Computed values

Tm3Pd2Hg3 (space group P-62m, No. 189)
functional: r2SCAN
G: 30 GPa
elastic modulus: 81 GPa

TmRuSi (space group Pnma)
functional: r2SCAN
density ρ: 9.57 g/cm³
energy relative to competing phases: -30 meV per atom
DOS(E_F): 0.73 per eV per atom

potassium zirconate (K2ZrO3) (space group Pnma, No. 62)
functional: r2SCAN+rVV10
volume: 17.5 Å³/atom
experiment: volume 18.20 Å³/atom (diffraction)

magnesium (Mg) (space group P4132, No. 213), (321) facet
functional: r2SCAN+rVV10
surface energy σ: 0.82 J/m^2
experiment: Mg (P63/mmc): mean surface energy 0.79 J/m²